First-principles data

crystal & symmetry & system & functional & remark & calculated smallest direct gap [eV] & experiment \\
\hline
cubic La2O3 & Ia-3 & - & HSE06@PBE & - & 5.304 & La2O3 (C-form, Ia-3): optical gap = 5.6 eV (film, onset of strong absorption, UV absorption edge) \\
Y$_{3}$Sc$_{2}$In$_{3}$N$_{8}$ (yttrium scandium indium nitride) & #8 & (010) plane strained biaxially by +2% & r2SCAN meta-GGA & - & 1.519 & - \\
wurtzite BeTe & P63mc & - & GW (G0W0 from PBE) & - & 3.833 & BeTe (F-43m): smallest direct gap = 4.2 eV \\
LaYO$_{3}$ (lanthanum yttrium oxide) & #156 & - & GW (G0W0 from PBE) & - & 5.930 & - \\
NaMgAs (sodium magnesium arsenide) & #129 & - & GW (G0W0 from PBE) & - & 1.865 & - \\
WCrO$_{6}$ (tungsten chromium oxide) & #99 & cell parameters taken from WMoO$_{6}$ & HSE06 hybrid DFT & doubtful: the gap is so narrow that the bands may be crossed or inverted & 0.060 & - \\
InP (indium phosphide) & - & - & HSE06 hybrid DFT & - & 1.089 & band gap = 1.42 eV (zincblende) \\
CuI & P4/nmm & +2% uniaxial strain along [110], other dimensions held & PBE0 & - & 3.475 & unstrained CuI (F-43m): band gap = 3.0 eV (approximate) \\
rock-salt KF & - & under 5 GPa pressure & HSE06@PBE & - & 8.976 & KF (NaCl structure, Fm-3m) at ambient pressure: band gap = 11.0 eV (approximate value) \\
Pb$_{2}$ScTaO$_{6}$ (lead scandium tantalum oxide) & #38 & - & RPBE & - & 2.873 & - \\
rock-salt CaS & - & under 1 GPa pressure & HSE06@PBE & - & 4.451 & CaS (Fm-3m) at ambient pressure: smallest direct gap = 5.34 eV \\
Cd$_{4}$Se$_{2}$STe & #25 & uniaxial strain ∥ [100]: -1.5% & HSE06@PBE & - & 1.018 & - \\
cubic perovskite SrHfO$_{3}$ & - & - & GGA-PBEsol & - & 4.009 & SrHfO3 (Pnma): band gap = 6.1 eV (film, spectroscopic ellipsometry) \\
beta-GeTe & - & - & GGA-PBE & - & 0.348 & - \\
Nb3ReS8 & R3m & - & TPSS & doubtful: the gap is so narrow that the bands may be crossed or inverted & 0.131 & - \\
rock-salt LiH & - & uniaxial strain ∥ [110]: +1.5% & GW (G0W0 from PBE) & - & 4.820 & - \\
Sr$_{6}$CN$_{2}$Se & #123 & - & PBEsol0 & - & 1.121 & - \\
Al$_{2}$PAs & #160 & uniaxial strain ∥ [11$\bar{2}$0]: -0.75% & HSE06@PBE & - & 2.880 & - \\
InGaN$_{2}$ (indium gallium nitride) & #186 & under 2 GPa pressure & vdW-DF2 & - & 0.361 & In0.5Ga0.5N (alloy, wurtzite, P63mc): band gap = 1.75 eV (film, 295 K, optical absorption) \\
RuGa$_{3}$ intermetallic & #136 & - & GLLB-SC & - & 1.031 & - \\
CuYS$_{2}$ (copper yttrium sulfide) & #62 & cell parameters taken from CuSbS$_{2}$ & HSE06 hybrid DFT & - & 2.083 & - \\
rhombohedral BaTiO$_{3}$ & #160 & - & GGA-PBEsol & - & 3.045 & BaTiO3 (tetragonal, P4mm): smallest direct gap = 3.13 eV (single crystal, 298 K, from k^2 extrapolation, optical absorption edge) \\
TiO$_{2}$ (titanium oxide) & #141 & cell parameters taken from HfO$_{2}$ & PBEsol0 & - & 4.104 & unstrained TiO2 (anatase, I41/amd): smallest direct gap = 3.5 eV \\
antifluorite Mg2Sn & Fm-3m & at 8 GPa & GW (G0W0 from PBE) & - & 2.683 & Mg2Sn (Fm-3m) at ambient pressure: smallest direct gap = 1.2 eV \\
BaPbHf2O6 & P4/mmm & - & PBE0@PBE & - & 5.690 & - \\
Sn$_{3}$SiGe$_{5}$C$_{9}$ & #157 & - & GLLB-SC & - & 2.661 & - \\
AlAs (aluminum arsenide) & - & (111) plane strained biaxially by +1% & GGA-PBEsol & - & 1.692 & unstrained AlAs (F-43m): smallest direct gap = 3.02 eV (298 K, at zone centre) \\
Cd$_{5}$Hg$_{3}$Te$_{8}$ (cadmium mercury telluride) & #6 & Pm site ordering, fraction of unlike pairs = 54% & mBJ & - & 0.966 & - \\
WMo$_{3}$Se$_{8}$ (tungsten molybdenum selenide) & #187 & - & HSE06@PBE & - & 1.941 & - \\
SrSnO2 & P4mm & - & GGA-PBEsol & - & 1.421 & - \\
Zn$_{2}$SSe & #156 & (0001) plane strained biaxially by +2% & HSE06@PBE & - & 2.519 & - \\
PbTiO2S & P4/mmm & at 2.5 GPa & GGA-PBEsol & doubtful: the gap is so narrow that the bands may be crossed or inverted & 0.087 & - \\